DFT results

Crystal, Symmetry, System, Functional, Remark, Result, measured
Ga4HfO8, C2/m, -, HSE, -, theoretical least direct gap 4.75 eV; density 6.37 g/cm³; energy above competing phases 23 meV/atom, -
perovskite AlCTi3, -, -, GGA-PBE, -, density 4.16 g/cm³; cohesive energy 6.03 eV/atom; states at Fermi level 0.57 per eV per atom, -
Se2SnSr, P21/m, -, vdW-DF-cx, -, density 5.26 g/cm³; energy above competing phases 8 meV/atom, -
NNaO2, Pmmn, -, HSE, -, theoretical band gap 4.0 eV, "NNaO2 (Imm2): optical gap 3.22 eV (77 K, optical absorption onset)"
BIr4Mg2Tm, P2/m, -, r²SCAN, -, density 14.25 g/cm³; energy above competing phases 100 meV/atom; states at Fermi level 0.37 per eV per atom, -
ordered Mg0.5Cd0.5Po, R3m, -, r2SCAN+rVV10, -, net moment 0.0 μB per atom, -
GeNpRh, Pnma, -, GGA-PBE, -, net moment 0.0 μB per atom, -
PaSe3Tl, P63mc, -, r2SCAN+rVV10, -, volume 33 Å³ per atom, -
FKO2Tc, P4/mmm, -, r2SCAN+rVV10, -, volume 13 Å³ per atom, -
Ba2Ga3Zn, P6/mmm, -, r²SCAN, -, theoretical band gap 0.0 eV, -
Pd2PtY, P42/mmc, -, r²SCAN, -, theoretical band gap 0.0 eV, -
Ba4BiO8Pb, Cmmm, -, r²SCAN, -, density 7.18 g/cm³; energy above competing phases 5 meV/atom; cohesive energy 4.79 eV/atom; states at Fermi level 0.12 per eV per atom, -
Tl2MnSe4, I-4c2, -, r²SCAN, -, volume 34 Å³ per atom, -
Mn2O6Te, P2, -, r2SCAN+U, -, density 5.20 g/cm³; energy above competing phases 101 meV/atom, "Mn2O6Te (trirutile, P42/mnm): density 5.69 g/cm³ (powder, 293 K, pycnometry)"
Tb3Fe5O12, Ia-3d, -, r2SCAN+U, 4f moments left out; the magnetic order is undecided, largest atomic moment 3.98 μB; magnetisation 0.24 T; lead of parallel spins over the best other order -191 meV per magnetic atom, "saturation magnetisation 0.0188 T (garnet, 293 K)"
BrClN2Ti2, Pc, -, G0W0 with the Bethe-Salpeter equation (from r2SCAN), -, theoretical optical gap by G0W0 and the Bethe-Salpeter equation 3.21 eV; energy of the lowest direct exciton by G0W0 and the Bethe-Salpeter equation 3.27 eV; theoretical binding energy of the exciton that the optical gap counts 0.55 eV, -
CuGa2La, Cmcm, no spin, r2SCAN+rVV10, -, volume 19 Å³ per atom, -
F9V2, P1, -, r2SCANh, -, volume 13 Å³ per atom, -
LiCu3TiS4, P-43m, -, r2SCAN+rVV10, -, energy of formation -1.0 eV per atom, -
Cs2MgSnTe4, I-42m, -, HSE, -, theoretical band gap 1.8 eV, -
MoSiTi, P-62m, -, r²SCAN, -, volume 15 Å³ per atom, -
B4CuLi2O10Pb2, C2/c, -, HSE, -, theoretical band gap 4.2 eV, -
BCl2O3RbZn2, R32, -, HSE, -, theoretical band gap 5.7 eV, optical gap 6.26 eV (UV absorption)
Fe2Cr3O12, Pbcn, -, r2SCAN+U, -, volume 15 Å³ per atom, -
In2S4Zn, I-42m, -, r2SCAN+rVV10, -, volume 23 Å³ per atom, In2S4Zn (R3m): volume 22.65 Å³/atom (diffraction)
Co5Li3O8, C2/m, -, r2SCAN+U, -, volume 8 Å³ per atom, -
CdK2N12, C222, -, r²SCAN, -, density 2.23 g/cm³; energy above competing phases 273 meV/atom; cohesive energy 3.85 eV/atom, -
GaNaTe2, I4/mcm, -, HSE06 with spin-orbit coupling, -, theoretical band gap 0.8 eV, -
PbBiO2I, C2/m, -, r2SCAN+rVV10, -, density 8.20 g/cm³; energy above competing phases 26 meV/atom; cohesive energy 3.80 eV/atom, -
GaRh3Se5, Pmn21, -, HSE, -, theoretical band gap 0.4 eV, -
IInTe, P21/c, -, rev-vdW-DF2, -, volume 39 Å³ per atom, volume 38.96 Å³/atom (diffraction)
Cl4HgN2Ti2, P21/c, -, r2SCAN+rVV10, -, Young's modulus 41 GPa, -